Computed values

Calculations on Tl2TeI6 [P21/c, no. 14] (lattice parameters and atomic positions from r2SCAN+rVV10) with G₀W₀@HSE06 yield a theoretical bandgap energy of 2.54 eV. Measurements on it find an optical gap of 1.47 eV (optical).
Calculations on CaSnSiO5 [C2/c, no. 15] with HSE06 yield a theoretical bandgap energy of 5.35 eV.